Measurements on unstrained SiO2 (rutile (stishovite), P42/mnm) find a highest zone-centre phonon of 967 cm⁻¹ (Raman scattering). At the PET-MAD-S 1.6 (machine-learned potential) level, silica (P6422) ((0001) plane strained biaxially by -1.6%) (remark: without LO-TO splitting) shows a highest zone-center phonon of 1171 cm-1.

At the CHGNet 0.3.0 (machine-learned potential) level, TiVO4 (I-4m2) shows an elastic constant C11 of 182.6 GPa, an elastic constant C12 of 213.1 GPa, an elastic constant C13 of 119.1 GPa, an elastic constant C33 of 155.3 GPa and an elastic constant C44 of 27.90 GPa.

At the HSE06@PBE level, LiAgTaNbO6 (C2) shows a calculated band gap of 4.3 eV.

At the DFT-PBE level, Ni4GeSi3 (Pm) ((001) plane strained biaxially by +3%) shows a lattice constant a of 5.414 Å, a lattice constant b of 3.466 Å, a lattice constant c of 5.535 Å, a density of 6.262 g/cm³, a mean distance to the nearest neighbour of 2.324 Å and a shortest distance from Ni to its first shell of neighbours of 2.299 Å.

According to DFT-HSE06, Cd2SSe (P-6m2) (+2.4% biaxial strain parallel to (0001), zero out-of-plane strain) has a calculated band gap of 0.5 eV.

At the MACE-MPA-0 (machine-learned potential) level, GdLiAl3 (I4mm) shows a lowest optical phonon at the zone centre (negative if imaginary) of 111.2 cm⁻¹.

At the SCAN level, Lu2AsPO8 (I-4m2) ((100) plane strained biaxially by +1.6%) shows a calculated smallest direct gap of 4.571 eV.

According to DFT-r2SCAN, Cu2MnZrF8 (I-4) has a largest spin moment on one atom of 4.650 μB.

At the DFT-PBE level, PbAl2ZrO6 (P-3m1) shows an electron effective mass of 1.47 m_e.

According to DFT-PBEsol, SrGa2HfO6 (R32) has a volume of 11 Å³/atom.

At the DFT-r2SCAN level, tetragonal dimolybdenum boride ((001) plane strained biaxially by +2%) shows a strain normal to the (001) plane of -1.644 %.

According to DFT-r2SCAN, Ti2HfCN2 (I4/mmm) ([001] axis strained uniaxially by -1.5%) has a mean transverse strain of 0.298 %.

Experimentally, unstrained BaGa2H2 (P-3m1) has a volume of 17.40 Å³/atom (diffraction). At the PET-MAD-S 1.6 (machine-learned potential) level, BaGa2H2 (P-3m1) ([0001] axis strained uniaxially by -1.5%) shows a volume of 17 Å³/atom.

According to rigid-ion Morse (force field), BST50 (P4mm) (remark: doubtful; without LO-TO splitting) has a highest zone-center phonon of 697 cm-1.

At the DFT-HSE06 level, yttrium scandate (I4/mcm) shows a calculated smallest direct gap of 4.576 eV.

At the revPBE level, RuPtAgAl (F-43m) shows a density of states within about 0.2 eV of the Fermi level of 0.953 states/eV per atom and a mean Fermi velocity of 3.276 10⁵ m/s.

According to DFT-PBE, Pt2SiGe (Pmc21) (+0.5% biaxial strain in the (001) plane) has a calculated band gap of 0.0 eV.

Experiment gives AgInTe2 (I-42d) a highest zone-centre phonon of 168 cm⁻¹ (far-infrared reflectivity). According to MACE-MPA-0 (machine-learned potential), AgInTe2 (R3m) (remark: without LO-TO splitting) has a highest zone-center phonon of 173 cm-1.

According to SevenNet-l3i5 (machine-learned potential), In2PSb (R3m) (with the lattice vectors of In2PAs) (remark: without LO-TO splitting) has a highest zone-center phonon of 334 cm-1.

At the SevenNet-l3i5 (machine-learned potential) level, CoCuAl (Pm) (external pressure of 2.5 GPa) shows a volume of 12 Å³/atom.

At the DFT-r2SCAN level, Pb2NbZrO6 (P4/mmm) ((001) plane strained biaxially by +2%) shows a volume of 14 Å³/atom.

At the DFT-r2SCAN level, KInHf2O6 (P4/mmm) (external pressure of 5 GPa) shows a change in volume of -2.730 %.

At the TPSS level, Li2TaVO6 (R3) shows a calculated band gap of 2.5 eV.

At the DFT-PBE level, Hg2SeTe (P-4m2) (with the lattice vectors of Cd2SeTe) (remark: without LO-TO splitting) shows a highest zone-center phonon of 142 cm-1.